Simulation summary

Formula; Space group; System; Method; Remark; Result; measured
BaMnO3; P63mc, #186; -; r2SCAN+rVV10; with HSE06's ε∞; maximum phonon frequency at Γ with the non-analytical term correction 701 cm^-1; -
NbI5; P-1, #2; -; SCAN; -; cell volume per atom 40.9 Å³/atom; volume 37.95 Å³/atom (diffraction)
Ca12Al14O33; I-4; -; SCAN; -; cell volume per atom 14.4 Å³/atom; -
alpha-SrAl2O4; -; -; r2SCAN+rVV10; -; cell volume per atom 13.5 Å³/atom; volume 13.71 Å³/atom (diffraction)
Tl2O; R-3m; -; r2SCAN0; -; formation energy -0.60 eV atom⁻¹; formation enthalpy -178 kJ/mol (hexagonal, 298 K)
LiFePO4; Pnma, #62; -; HSEsol; -; static relative permittivity 8.2; -
SmPO4; P21/c, #14; -; LDA; of the electrons alone, at long wavelengths; "index of refraction 1.89; n_max − n_min 0.0735"; -
DyVO4; I41/amd, #141; -; HSE06+D3; -; "cell length a 7.064 Å; unit cell dimension c 6.223 Å"; a = 7.135, c = 6.288 Å (diffraction)
spinel HgCr2Se4; -; -; LDA; -; magnetization M 0.85 μB/atom; saturation moment per atom 0.771 μB (spinel, 4 K)
garnet-type Co3Al2Si3O12; -; -; r2SCAN+U; -; cell volume per atom 9.4 Å³/atom; volume 9.40 Å³/atom (diffraction)
pyrochlore Sn2Ta2O7; -; -; r2SCANh; -; cell length a 10.610 Å; a = 10.48 Å (diffraction)
cubic SrF2; Fm-3m; -; r2SCANh; -; theoretical direct band gap 8.74 eV; -
body-centered cubic Ag3PO4; -; -; PBE0; -; cell volume per atom 13.9 Å³/atom; volume 13.68 Å³/atom (diffraction)
ZrSiS; P4/nmm, #129; -; HSE06; the same as without the splitting, since it is a metal in HSE06; maximum phonon frequency at Γ with the non-analytical term correction 345 cm^-1; -
NbIr; P4/mmm; -; AM05; -; "elastic constant C33 477 GPa; elastic constant C44 150 GPa; elastic constant C66 52.6 GPa"; -
α-CsPbCl3; -; -; HSE06; -; cell volume per atom 37.0 Å³/atom; volume 35.22 Å³/atom (diffraction)
luberoite (Pt5Se4); -; -; vdW-DF3-opt2; -; cell volume per atom 18.9 Å³/atom; volume 18.35 Å³/atom (diffraction)
Fe2SiO4; Pnma; -; optB86b-vdW; in its own antiferromagnetic order; magnetization M 0.00 μB/atom; -
PrPt2; Fd-3m, #227; -; r2SCANh; -; cell volume per atom 19.6 Å³/atom; volume 19.09 Å³/atom (diffraction)
rhombohedral BiI3; R-3; on the r2SCAN+rVV10 structure; G0W0 from r2SCAN; -; theoretical E_gap 3.56 eV; optical gap 1.67 eV (rhombohedral R-3, single crystal)
o-LuFeO3; -; -; optB88-vdW; in its own antiferromagnetic order; magnetization M 0.00 μB/atom; saturation moment per atom 0.0108 μB (orthoferrite, in a saturating field, weak ferromagnetic moment of canted antiferromagnet)
Ba2CuTeO6; C2/m, #12; -; MS2; -; cell volume per atom 14.2 Å³/atom; Ba2CuTeO6 (I4/m): volume 13.50 Å³/atom (diffraction)
GdVO4; I41/amd; -; HSE06; -; theoretical E_gap 4.62 eV; -
α-CeC2; -; -; RPBE; -; magnetization M 0.00 μB/atom; -